DFT results

CdZnSSe in P3m1, #156 / PET-OMat-S (machine-learned potential) (remark: without LO-TO splitting) / top zone-centre optical mode 261 cm⁻¹
tetragonal BaTiO3 in P4mm, #99, -2% equibiaxial strain in (001) / GW (G0W0 from PBE) / calculated lowest direct band-gap energy E_dir 4.089 eV [measured: unstrained BaTiO3 (P4mm): smallest direct gap 3.05 eV (298 K, optical absorption)]
OsGa3 in P42/mnm / r2SCANh / calculated lowest direct band-gap energy E_dir 1.633 eV
Ga4Se3S in P3m1 / PBE+D3(BJ) / wavenumber of the lowest-lying optical phonon at the Brillouin zone centre (negative if imaginary) 21.05 cm⁻¹
ZrSiO4 in I41/amd, +1.5% biaxial strain in the (100) plane / PET-OMAD-S (machine-learned potential) / mean atomic volume 11.1 Å3/atom [measured: unstrained ZrSiO4 (I41/amd): volume 10.94 Å³/atom (diffraction)]
Sn3GeO8 in P2, #3 / MACE-MPA-0 (machine-learned potential) / formation energy from the elements -1.78 eV per atom
In5N2Sb3 in I-4m2 / PBE / crystal density 5.978 g/cm3 / average nearest-neighbor distance 2.503 Å / cell length a 4.120 Å / lattice parameter c 31.66 Å / mean bond length between the N site and its 4 nearest neighbours 2.307 Å
otavite (CdCO3) in R-3c / PBEsol / static relative permittivity 10.1
TiAlN2 in P4/mmm, #123 / r²SCAN / mean atomic volume 9.0 Å3/atom
InGaSb2 in P3m1, #156 / PBE / formation energy from the elements -0.11 eV per atom
PbZnSSe in P4/mmm, at 4 GPa / r2SCAN+D3(BJ) / electronic DOS in a window of about ±0.2 eV centered on the Fermi energy 0.184 states/eV per atom / average Fermi velocity 7.808 10⁵ m/s
Fe2PtNi in Pmmm, #47, +2.4% [010] uniaxial strain, lateral dimensions fixed / PBEsol / magnetization M 1.59 μB per atom
Al3InN4 in Pm-3m, #221 / LDA / average electronic part of the relative permittivity 6.128
PbGe3Se2Te2 in C2/m, #12 / PBEsol / mean bond length between the Pb site and its 6 nearest neighbours 3.054 Å
rhombohedral perovskite CsGeI3 / r²SCAN / electron effective mass m* 0.29 m_e
In2AsSb in P-4m2 / optB88-vdW / electronic DOS in a window of about ±0.2 eV centered on the Fermi energy 0.445 states/eV per atom
rock-salt BaS in Fm-3m / PW91 (remark: without LO-TO splitting) / top zone-centre optical mode 139 cm⁻¹ [measured: highest zone-centre phonon 150 cm⁻¹ (infrared reflection TO mode)]
BiSb3Se6 in R3m, #160 / LDA / mean atomic volume 26.0 Å3/atom
Li2SbNbO6 in R-3, #148, uniaxial strain ε = +1% along [11-20] / PET-OMat-S (machine-learned potential) / mean atomic volume 11.0 Å3/atom
Fe6SnGe2Si3 in P3m1, #156 / r²SCAN / electronic DOS in a window of about ±0.4 eV centered on the Fermi energy 0.598 states/eV per atom / spin polarization ratio near the Fermi energy -14.47 % / highest spin magnetic moment among all atomic sites 2.037 Bohr magnetons
SnSi3CGe3 in Cm / PBEsol / mean atomic volume 19.4 Å3/atom
AlVAs2Br2 in I-4m2, #119, +2% equibiaxial strain in (001) / r²SCAN (remark: doubtful) / electronic DOS in a window of about ±0.2 eV centered on the Fermi energy 1.046 states/eV per atom
ideal beta-cristobalite SiO2, +1% equibiaxial strain in (111), other strain components zero / PBEsol / calculated band gap E_g 5.38 eV [measured: unstrained SiO2 (amorphous, fused silica): band gap 9.0 eV (298 K)]
SnSi4C5 in P3m1, -0.75% biaxial strain in the (0001) plane / PBEsol / out-of-plane strain normal to (0001) 0.198 %
zinc-blende SiGe in F-43m, +2% uniaxial strain along [111], other dimensions held / LDA / wavenumber of the lowest-lying optical phonon at the Brillouin zone centre (negative if imaginary) 403.1 cm⁻¹
RuIrSi2 in P21 / LAK (remark: doubtful: it includes the strain energy of another functional's geometry) / formation energy from the elements -0.54 eV per atom
HfTa2Nb2N5 in I4/mmm / PET-OMAD-S (machine-learned potential) / c44 85.53 GPa
Mg2SeTe in R3m, #160 / rev-vdW-DF2 / mean atomic volume 30.0 Å3/atom
TiO2 in Pca21, on the lattice of HfO2 / PBEsol / wavenumber of the lowest-lying optical phonon at the Brillouin zone centre (negative if imaginary) -34.36 cm⁻¹ / average electronic part of the relative permittivity 7.855 / mean long-wavelength refractive index 2.803 [measured: unstrained TiO2 (phase not stated): refractive index 2.9 (at 488 nm, 298 K); unstrained TiO2 (rutile, P42/mnm): electronic permittivity 7.37 (weighted mean over directions)]
Bi2Sb2Se3Te3 in R3m, -2% uniaxial strain along [1-100] / PBE+D3(BJ) / strain averaged over the two transverse directions 0.671 %
TaMoIr2 in P4/mmm, #123 / PBEsol / calculated band gap E_g 0.00 eV
Rb2PdC2 in P-3m1, #164, +1.5% equibiaxial strain in (0001), other strain components zero / PET-MAD-S 1.6+D3(BJ) (machine-learned potential) / strain energy 2.185 meV atom⁻¹ / direction-averaged in-plane stress σ_ip (positive for tension) 0.872 GPa